orthorhombic Cr<sub>3</sub>C<sub>2</sub> (Cmcm), Si<sub>C</sub> defect (6-fold site), on 1 of 12 sublattice sites by BEEF-vdW (remark: doubtful: it includes the strain energy of another functional's geometry) => substitution energy 3.51 eV
tetragonal LaCuCoP<sub>2</sub> (I-4m2) by HSE06 => density of states within about 0.4 eV of the Fermi level 0.292 states/eV per atom
4H hexagonal Ag by r2SCAN+D3(BJ) => volume 16.9 Å³ per atom [experimental value: volume = 18.04 Å³/atom (diffraction)]
tetragonal AgZn<sub>2</sub>BO<sub>4</sub>(100) surface (I-42m), film thickness 4.7 Å by LDA => electron affinity 5.52 eV
rhombohedral TlSnCl<sub>3</sub> (R-3), Ga<sub>Sn</sub> defect, on 1 of 6 sublattice sites by rVV10 => net spin moment of the cell 1 μB, largest spin moment on one atom 0.331 μB
monoclinic InSiS<sub>3</sub> (C2/m), free-standing 2D crystal, 1 layer thick by r2SCAN+D3(BJ) => formation energy -0.70 eV per atom
tetragonal EuGa<sub>4</sub>(100) surface (I4/mmm), film thickness 6.5 Å by r2SCAN => surface energy 0.82 J/m²
trigonal In<sub>2</sub>AlN<sub>3</sub>(11-20) surface (P-3m1), film thickness 9.4 Å by HISS => ionization potential 5.16 eV
hexagonal MgGdIn (P-62m), Ar<sub>i</sub><sup>0</sup> defect, 27-atom supercell, referenced to the pure elements by MACE-MPA-0 (machine-learned potential) => formation energy 0.25 eV
Ti3Sb (I4/mmm), neutral O interstitial, 36-atom cell, Ti-rich by PBEsol => formation energy -5.00 eV
trigonal CsRb<sub>3</sub>K<sub>2</sub>As<sub>2</sub> (P3m1), Sn<sub>As</sub> defect (next to 1 Cs, 3 K and 7 Rb), on 1 of 8 sublattice sites by LDA (remark: doubtful: it includes the strain energy of another functional's geometry) => substitution energy 1.40 eV
Mn2FeCoAl2 (P4mm) by PBEsol => Poisson's ratio (Hill average) 0.247, longitudinal speed of sound in a polycrystal 7.146 km/s, transverse speed of sound in a polycrystal 4.140 km/s, elastic Debye temperature 608.7 K